MoZrS4 (P-6m2) was studied in DFT (PBEsol) (remark: doubtful), where its DOS near EF (about ±0.2 eV) equals 0.188 states/eV per atom.
TaN (P63/mmc) (biaxial ε∥ = -1.5%, (11-20) plane) was studied in DFT (r2SCAN), where its DOS near EF (about ±0.2 eV) equals 0.141 states/eV per atom, its E_strained − E_unstrained equals 11.21 meV/atom and its ⟨σ∥⟩ (tension positive) equals -11.21 GPa.
Within PW91, NbCuKN2 (P-4m2) is found to have a DOS near EF (about ±0.2 eV) of 0.529 states/eV per atom.
monoclinic Cr3Se4 was studied in DFT (PBEsol), where its DOS near EF (about ±0.2 eV) equals 0.344 states/eV per atom, its spin polarization near the Fermi level equals 71.67 % and its maximum atom-resolved spin moment equals 3.231 Bohr magnetons. As measured, it has an ordered moment of 4 μB (for Cr, 4.2 K, Cr I site).
Within r2SCAN+D3(BJ), fluorite-type Ga2Au is found to have a DOS near EF (about ±0.2 eV) of 0.285 states/eV per atom, an average Fermi velocity of 11.66 10⁵ m/s, a Hill shear modulus of 9.90 GPa, an isotropic Young's modulus in the Voigt–Reuss–Hill (VRH) scheme of 28.64 GPa, an elastic stiffness coefficient c11 of 102.6 GPa and an elastic stiffness coefficient c12 of 83.69 GPa.
Within DFT-LDA, MoZrSiN (R3m) (lattice parameters set to ZrNbSiN values) is found to have a DOS near EF (about ±0.2 eV) of 0.772 states/eV per atom and an average Fermi velocity of 2.822 10⁵ m/s.
AlBNAs (Pmm2) was studied in LAK, where its DOS near EF (about ±0.2 eV) equals 0.185 states/eV per atom and its average Fermi velocity equals 8.642 10⁵ m/s.
Within DFT (r2SCAN), Hf (Fm-3m) is found to have a DOS near EF (about ±0.2 eV) of 1.355 states/eV per atom, an average Fermi velocity of 4.542 10⁵ m/s, a Hill shear modulus of 48.41 GPa, an isotropic Young's modulus in the Voigt–Reuss–Hill (VRH) scheme of 125.7 GPa, an elastic stiffness coefficient c11 of 139.8 GPa and an elastic stiffness coefficient c12 of 85.81 GPa. In experiments on Hf (P63/mmc), the shear modulus is 55.8 GPa (single crystal, Hill average of measured single-crystal constants). In experiments on Hf (hcp, P63/mmc), the Young's modulus is 138 GPa.
PbCuPd2 (P-6m2) (pressure: 4 GPa) was studied in WC, where its DOS near EF (about ±0.2 eV) equals 0.565 states/eV per atom.
Mo3NbC2N2 (P3m1) was studied in r2SCAN+D3(BJ), where its DOS near EF (about ±0.2 eV) equals 0.267 states/eV per atom.
Within DFT (PBE), ordered CdS0.8Se0.2 (Immm) (lattice parameters set to Sn5S4Se values) (remark: doubtful) is found to have a DOS near EF (about ±0.2 eV) of 0.094 states/eV per atom.
InCuTe2 (R-3m) was studied in r2SCAN+SOC, where its DOS near EF (about ±0.2 eV) equals 0.555 states/eV per atom and its average Fermi velocity equals 5.804 10⁵ m/s.
MoTiBa2O6 (I4/mmm) (lattice parameters set to Sr2TiMoO6 values) was studied in vdW-DF2, where its DOS near EF (about ±0.2 eV) equals 0.379 states/eV per atom.
BiYTeSe (R3m) was studied in DFT-LDA, where its DOS near EF (about ±0.2 eV) equals 0.518 states/eV per atom and its average Fermi velocity equals 4.737 10⁵ m/s.
Within RPBE, Cu3Sn (P-6m2) is found to have a DOS near EF (about ±0.2 eV) of 0.414 states/eV per atom.
Ni2PdIrSi4 (Pm) was studied in DFT (r2SCAN), where its DOS near EF (about ±0.2 eV) equals 0.261 states/eV per atom.
SnTaS2 (P63/mmc) (+2% (0001) biaxial strain, out-of-plane dimension fixed) was studied in DFT (r2SCAN), where its DOS near EF (about ±0.2 eV) equals 0.302 states/eV per atom, its E_strained − E_unstrained equals 10.69 meV/atom and its ⟨σ∥⟩ (tension positive) equals 3.894 GPa.
CuSr2O2Br2 (I4/mmm) (uniaxial strain ∥ [001]: +1.5%) was studied in r2SCAN+D3(BJ), where its DOS near EF (about ±0.2 eV) equals 0.119 states/eV per atom, its E_strained − E_unstrained equals 0.214 meV/atom and its σ_uniaxial (tensile > 0) equals 0.328 GPa.
Ba2NbSnO6 (P4/mmm) (-1.5% biaxial strain in the (001) plane) was studied in revPBE (remark: doubtful), where its DOS near EF (about ±0.2 eV) equals 0.166 states/eV per atom.
PdCoFe2 (P4/mmm) (biaxial ε∥ = -4.5%, (001) plane) was studied in DFT (PBEsol), where its DOS near EF (about ±0.2 eV) equals 0.963 states/eV per atom, its average Fermi velocity equals 3.056 10⁵ m/s, its spin polarization near the Fermi level equals -62.27 % and its maximum atom-resolved spin moment equals 2.771 Bohr magnetons.
Within TPSS, AlAg2Co (P3m1) is found to have a DOS near EF (about ±0.2 eV) of 0.539 states/eV per atom, an average Fermi velocity of 4.491 10⁵ m/s and a spin polarization near the Fermi level of -32.98 %.
Within optB88-vdW, Ti3TaSi3Ge (Pm) (+3.6% shear, axes [100] and [010]) is found to have a DOS near EF (about ±0.2 eV) of 0.609 states/eV per atom, an E_strained − E_unstrained of 3.113 meV/atom and a shear stress of 1.621 GPa.
MoVS4 (P-6m2) (+1% biaxial strain in the (0001) plane) was studied in PBE+D3(BJ), where its DOS near EF (about ±0.2 eV) equals 0.296 states/eV per atom, its spin polarization near the Fermi level equals -44.89 % and its maximum atom-resolved spin moment equals 0.705 Bohr magnetons.
In2CN (R-3m) (lattice parameters set to Sc2CN values) was studied in RPBE, where its DOS near EF (about ±0.2 eV) equals 0.404 states/eV per atom and its average Fermi velocity equals 5.216 10⁵ m/s.
TiWO4 (Cmmm) (+2% (010) biaxial strain, out-of-plane dimension fixed) was studied in DFT (r2SCAN), where its DOS near EF (about ±0.2 eV) equals 0.683 states/eV per atom.
Within DFT (PBE), Zn3AuNi3Pt (P-4m2) (remark: doubtful: the average over energy may be far from the value at the Fermi level itself, and can even change the other way) is found to have a DOS near EF (about ±0.2 eV) of 0.665 states/eV per atom.
Cd3Pd (Pm-3m) was studied in DFT (PBE) (remark: doubtful), where its DOS near EF (about ±0.2 eV) equals 0.324 states/eV per atom.
Within DFT (PBE), ZnCuAs (F-43m) (biaxial ε∥ = +1%, (001) plane) is found to have a DOS near EF (about ±0.2 eV) of 0.114 states/eV per atom, an E_strained − E_unstrained of 0.795 meV/atom and a ⟨σ∥⟩ (tension positive) of 0.563 GPa.
ordered Ge0.5SiSn0.5C (Cm) was studied in DFT (r2SCAN), where its DOS near EF (about ±0.2 eV) equals 0.050 states/eV per atom.
A freestanding sheet of SnSeTe (lattice parameters set to MoSeTe values) was studied in DFT (r2SCAN), where its DOS near EF (about ±0.2 eV) equals 0.413 states/eV per atom.
Within vdW-DF, NbTaVC3 (P3m1) is found to have a DOS near EF (about ±0.2 eV) of 0.425 states/eV per atom.
NiFe4 (Fmmm) was studied in DFT (r2SCAN), where its DOS near EF (about ±0.2 eV) equals 0.705 states/eV per atom, its spin polarization near the Fermi level equals -63.59 % and its maximum atom-resolved spin moment equals 2.713 Bohr magnetons.